GGA-PBEsol gives Ga5AlAs6 (Cm, no. 8) an average electron effective mass of 0.04 mₑ. SevenNet-l3i5 (machine-learned potential) predicts that CO2 (Fd-3m) has a ΔE_f of -0.03 eV atom⁻¹. As measured, unstrained InSn (phase not stated) has a band gap of 0 eV (a metal, no gap). r²SCAN predicts that InSn (Cmme, no. 67) (-4.5% biaxial strain in the (100) plane, other dimensions held) has a calculated energy gap of 0.00 eV. DFT-LDA gives AgGaSSe (Cm, no. 8) (on the lattice of InGaSSe) an electronic DOS in a window of about ±0.2 eV centered on the Fermi energy of 0.574 states/eV per atom and an average electron speed at the Fermi level of 3.609 10⁵ m/s. GGA-PBE predicts that SnGe3Si8 (P3m1, no. 156) has a mean atomic volume of 22.3 Å^3/atom. PBE+U predicts that BaScFe2O5 (P4/nmm, no. 129) has a net magnetic moment μ of 0.00 Bohr magnetons per atom. r²SCAN gives Pb2NbSnO6 (I4/m, no. 87) (remark: doubtful: two programs disagree under PBEsol) an electronic DOS in a window of about ±0.2 eV centered on the Fermi energy of 0.565 states/eV per atom. GGA-PBE predicts that BaSrHf2O6 (I-42m, no. 121) (remark: doubtful) has a harmonic average of the effective mass of holes over crystal directions of 1.596 mₑ. GGA-PBE gives RuNiSi4 (R-3m, no. 166) a ΔE_f of -0.30 eV atom⁻¹. Experimentally, PtAl (P213) has a density of 12.8 g/cm³ (X-ray). GGA-PBE predicts that CsCl-type PtAl has a lattice parameter along the a axis of 3.090 Å, a calculated density of 12.50 g/cc, an average nearest-neighbor distance ⟨d_NN⟩ of 2.676 Å, a smallest first-neighbour distance of platinum of 2.676 Å and a longest Pt–X distance (X = first-shell neighbor) of 2.676 Å. SevenNet-0 (machine-learned potential) predicts that MgZn5O6 (Cm) has a ΔE_f of -1.67 eV atom⁻¹. DFT-LDA gives CoZnSiO4 (Imma, no. 74) a calculated direct band gap of 0.335 eV. HSEsol predicts that SnTi2SiO8 (Cmm2, no. 35) has a calculated direct band gap of 3.329 eV. MACE-MPA-0 (machine-learned potential) gives YScIn2N4 (Imma, no. 74) (Imma order with 62% unlike pairs) an incompressibility of 159 GPa. MACE-MPA-0 (machine-learned potential) predicts that ZnSnO3 (C2/m, no. 12) has a mean atomic volume of 12.8 Å^3/atom. In experiments on Fe0.8Ni0.2 (alloy), the saturation moment per atom is 2.22 μB. GGA-PBEsol predicts that Fe4Ni (Fmmm) has a net magnetic moment μ of 1.91 Bohr magnetons per atom. In the lab, GeMnO3 (Pbca) shows a volume of 12.07 Å³/atom (diffraction). SevenNet-l3i5 (machine-learned potential) predicts that ilmenite-type GeMnO3 (remark: not the ground state) has a mean atomic volume of 10.9 Å^3/atom. GGA-PBE gives GaAl5PSb4As (Pm, no. 6) a smallest first-neighbour distance of aluminum of 2.432 Å and a longest Al–X distance (X = first-shell neighbor) of 2.710 Å. GGA-PBE gives Cs2SnCdI6 (P4/m) (+0.75% biaxial strain in the (100) plane) a harmonic average of the effective mass of holes over crystal directions of 0.328 mₑ, an E_strain of 0.364 meV atom⁻¹ and a mean in-plane stress (negative in compression) of 0.182 GPa. MACE-MPA-0 (machine-learned potential) gives In2GaAlO6 (Cm, no. 8) a mean atomic volume of 12.0 Å^3/atom. r²SCAN predicts that BaPb3V4O12 (R-3, no. 148) has a highest spin magnetic moment among all atomic sites of 0.960 Bohr magnetons. GGA-PBEsol predicts that a 2D form of MoO3 (+1.5% biaxial strain in its plane) has a CBM depth below vacuum of 6.72 eV. PET-OMat-S+D3(BJ) (machine-learned potential) predicts that LiGaSe2 (Ama2, no. 40) has a G_VRH of 17.11 GPa, an E_VRH of 44.89 GPa, a maximum phonon frequency at Γ (simulation cell) of 471.7 cm-1, a ΔE vs. I-42d order of 51.16 meV atom⁻¹, a ν_VRH of 0.312 and an aggregate compressional wave velocity V_P of 3.821 km s⁻¹. r²SCAN gives tetragonal InTe (I4/mcm, no. 140) (+4.5% shear strain between [001] and [100]) an E_strain of 2.837 meV atom⁻¹ and a shear stress τ of 0.607 GPa.